We ran r2SCAN on Ca2MgZn3Ge4 (P-4m2, no. 115) and found that its unscreened Drude plasma frequency ħω_p is 4.90 eV, its lowest bare plasma energy over all polarisations is 1.42 eV, its lowest-energy plasmon is 13.89 eV, its total solar absorptance of an opaque surface is 45 %, its light transmittance τ_v of a 10 nm layer is 22 % and its hyperbolic bandwidth is 0.80 eV. We ran HSE06 on CuGaSeS (I212121) and found that its calculated E_g is 1.7 eV. As measured, CuGaSeS (I-42d) has a band gap of 2.08 eV (experimental value quoted from Samanta). We ran r²SCAN+rVV10 on C20H20Cl2MnN4O2 (P-1, no. 2) and found that its elastic constant C11 is 31.6 GPa, its elastic constant C12 is 10.5 GPa, its elastic constant C13 is 10.4 GPa, its elastic constant C22 is 29.1 GPa, its elastic constant C23 is 18.5 GPa and its elastic constant C33 is 37.7 GPa. We ran r²SCAN shifted to the HSE06 gap on Mg8Sn3Si (Pm-3m) and found that its α_direct at λ = 589 nm is 5.7 per μm and its ideal solar conversion efficiency of a 0.5 micron thick PV cell without phonon-assisted absorption is 2.8 %. When BaSr7Mn2Ti6O24 (Amm2, no. 38) is calculated with r²SCAN+U, the conduction-band density-of-states effective mass is 1.1 m_e, the effective density of states for electrons at T = 300 K is 2.7e+19 cm^-3, the energy offset of the next same-spin conduction band is 0.00 eV, the hole mass is 1.9 m_e, the m*_DOS,h is 4.9 m_e and the hole effective density of states (Nv) at 300 K is 2.8e+20 cm^-3. When Ca4Al3Ge (Pmm2, no. 25) is calculated with r2SCAN (remark: metallic, and in good metals electrons carry most of the heat), the Pugh's ratio B/G is 1.64, the longitudinal elastic wave velocity (v_l) is 5.45 km/s, the transverse acoustic velocity is 3.16 km/s, the average sound velocity is 3.51 km/s, the θ_D is 346 K and the minimum lattice thermal conductivity is 0.72 W m-1 K-1. When Ba2AuGa4Al3 (P-4m2, no. 115) is calculated with r2SCAN, the E_f is -0.5 eV/atom. We ran r²SCAN shifted to the HSE06 gap on GdSb3O9 (P2_1/m, no. 11) and found that its refractive index n (λ → ∞) is 1.97, its ion-clamped dielectric constant is 3.88, its n(589 nm) is 2.01, its long-wavelength birefringence is 0.054, its optical birefringence at 589 nm is 0.054 and its Abbe number V_d is 31. When Pr9Ga4 (I4/m) is calculated with r2SCAN, the K_0 is 44 GPa. We ran r2SCAN on Pd2Ga (P6_3/mmc, no. 194) (remark: metallic, and in good metals electrons carry most of the heat) and found that its Pugh's ratio B/G is 6.01, its longitudinal elastic wave velocity (v_l) is 4.41 km/s, its transverse acoustic velocity is 1.63 km/s, its average sound velocity is 1.85 km/s, its θ_D is 225 K and its minimum lattice thermal conductivity is 0.71 W m-1 K-1. We ran r2SCAN on CuAuAl (Ama2, no. 40) and found that its average partial charge on copper by Bader partitioning is -0.27 e, its average partial charge on gold by Bader partitioning is -1.54 e and its average partial charge on aluminum by Bader partitioning is 1.81 e. We ran r²SCAN+rVV10 on RbK2LiI4 (Cmcm, no. 63) and found that its calculated E_g is 4.4 eV.